Calculated properties

We ran GGA-PBEsol on Ru2CuAl6 (C2/m) (+2.4% uniaxial strain along [100], other dimensions held) and found that its density of states within about 0.2 eV of the Fermi level is 0.223 states/eV per atom, its energy relative to the unstrained cell is 6.376 meV/atom and its uniaxial stress, positive in tension is 6.187 GPa.
When Ta5Mo (P-3m1, trigonal) is calculated with BEEF-vdW, the density of states within about 0.2 eV of the Fermi level is 1.174 states/eV per atom.
We ran HSE06 hybrid DFT on Hf4Pt3Co (Pm, monoclinic) and found that its density of states within about 0.2 eV of the Fermi level is 0.466 states/eV per atom.
When Mn2FePb3 (Cmmm, orthorhombic) is calculated with HSE06 hybrid DFT (remark: doubtful), the formation energy is 0.13 eV per atom.
When V2Pt3S3Se7 (P3m1, trigonal) is calculated with MACE-MPA-0 (machine-learned potential) (remark: doubtful: it includes the strain energy of another functional's geometry), the formation energy is -0.47 eV per atom.
We ran mBEEF on Sc5Co4Sb (P4/mmm) (remark: doubtful: it includes the strain energy of another functional's geometry) and found that its formation energy is -0.43 eV per atom.
When Pd9SnPb2 (P-3m1) is calculated with r2SCAN meta-GGA, the volume is 16.7 Å³ per atom.
When Ir2CuAl4 (R-3m, rhombohedral) is calculated with GAM, the formation energy is -0.36 eV per atom.
We ran MACE-MPA-0 (machine-learned potential) on K2AgAuTe2 (P-6m2, hexagonal) and found that its shear modulus (Hill average) is 12.12 GPa, its Young's modulus (Hill average) is 31.01 GPa, its elastic constant C11 is 70.13 GPa, its elastic constant C12 is 36.82 GPa, its elastic constant C13 is 5.80 GPa and its elastic constant C33 is 22.21 GPa.
We ran DFT-LDA on CaAlSbS (R3m, rhombohedral) (remark: doubtful: it includes the strain energy of another functional's geometry) and found that its formation energy is -1.01 eV per atom.
We ran HSE06 hybrid DFT on WRuNiSi3 (R3m, rhombohedral) (remark: doubtful: it includes the strain energy of another functional's geometry) and found that its formation energy is -0.19 eV per atom.
When Ti6O (P-31c, trigonal) ((10-10) plane strained biaxially by +2.4%) is calculated with GFN1-xTB (tight binding), the volume is 16.2 Å³ per atom. Measurements on unstrained Ti6O (P-31c) find a volume of 15.49 Å³/atom (diffraction).